Computed values

r²SCAN gives Ca2 Cl6 Li1 Na1 [No. 146] an E_g (r2SCAN, no SOC) of 6.54 eV. r²SCAN gives SrB2S4 [R-3] an E_g (r2SCAN, no SOC) of 3.32 eV. r²SCAN gives B1 Ba1 Se4 Y1 [No. 11] an E_g (r2SCAN, no SOC) of 1.73 eV. r²SCAN gives enargite Cu3AsS4 an E_g (r2SCAN, no SOC) of 0.16 eV. In the lab, it shows a band gap of 1.28 eV (enargite). r²SCAN predicts that C10H5Ag2N3O4 [No. 9] has an E_g (r2SCAN, no SOC) of 2.29 eV. r²SCAN predicts that Li2 O6 Pa1 Ta1 [No. 14] has an E_g (r2SCAN, no SOC) of 3.58 eV. r²SCAN predicts that Li3ScP2 [P-3m1] has an E_g (r2SCAN, no SOC) of 0.12 eV. r²SCAN predicts that Cu1 H4 K1 Na2 [No. 82] has an E_g (r2SCAN, no SOC) of 1.84 eV. r²SCAN predicts that Rb1 Sc1 Se4 [No. 125] has an E_g (r2SCAN, no SOC) of 0.47 eV. r²SCAN predicts that AsS5F [P1] has an E_g (r2SCAN, no SOC) of 1.17 eV. r²SCAN predicts that Ag1 Hg2 In1 Te4 [No. 121] has an E_g (r2SCAN, no SOC) of 0.08 eV. r²SCAN predicts that Be2 H6 Mg1 [No. 72] has an E_g (r2SCAN, no SOC) of 5.57 eV. r²SCAN predicts that LaBiSe3 [Cmcm] has an E_g (r2SCAN, no SOC) of 1.14 eV. r²SCAN predicts that SiAsS3 [C2/m] has an E_g (r2SCAN, no SOC) of 1.95 eV. r²SCAN gives F7 Li1 Sb2 [No. 62] an E_g (r2SCAN, no SOC) of 5.13 eV. r²SCAN gives Be1 Mg1 P4 Si2 [No. 82] an E_g (r2SCAN, no SOC) of 1.57 eV. r²SCAN predicts that KNaHg2Br6 [R-3] has an E_g (r2SCAN, no SOC) of 2.81 eV. r²SCAN gives C7H19CoN12 [No. 2] an E_g (r2SCAN, no SOC) of 2.09 eV. r²SCAN gives Ba2ZnTeO6 [R-3m] an E_g (r2SCAN, no SOC) of 2.77 eV. Experiment gives Ba2ZnTeO6 (R-3m) a band gap of 3.52 eV (12-layer polytype, powder, UV-visible absorption). r²SCAN gives silicon phosphide [No. 160] an E_g (r2SCAN, no SOC) of 0.52 eV. In the lab, SiP (Cmc21) shows a band gap of 1.71 eV. r²SCAN predicts that barium indium tantalate [No. 225] has an E_g (r2SCAN, no SOC) of 4.80 eV. r²SCAN gives Cs2 F6 Po1 [No. 164] an E_g (r2SCAN, no SOC) of 5.11 eV. r²SCAN predicts that Se11 Ta2 Tl4 [No. 2] has an E_g (r2SCAN, no SOC) of 1.21 eV. r²SCAN gives C10H8Cl2N2OPb [No. 5] an E_g (r2SCAN, no SOC) of 2.41 eV. r²SCAN predicts that F6 Ga1 Hg1 Tl1 [No. 149] has an E_g (r2SCAN, no SOC) of 3.02 eV. r²SCAN gives Ba2BiVO6 [Cmc21] an E_g (r2SCAN, no SOC) of 3.28 eV. r²SCAN gives Rb2KCuO2 [Pnnm] an E_g (r2SCAN, no SOC) of 1.66 eV. r²SCAN predicts that O6 Pb1 Sr5 [No. 12] has an E_g (r2SCAN, no SOC) of 3.45 eV. r²SCAN predicts that RbB5O6(OH)4·2H2O [No. 41] has an E_g (r2SCAN, no SOC) of 6.33 eV. r²SCAN predicts that KBiP4O12 [P21] has an E_g (r2SCAN, no SOC) of 5.68 eV. r²SCAN predicts that Ruddlesden-Popper Ba2SnO4 [I4/mmm] has an E_g (r2SCAN, no SOC) of 3.45 eV. r²SCAN predicts that Ge3 S4 Sn1 [No. 6] has an E_g (r2SCAN, no SOC) of 1.25 eV. Experiment gives Ge0.75Sn0.25S (Pnma) a band gap of 1.4 eV (nanostructure, diffuse reflectance).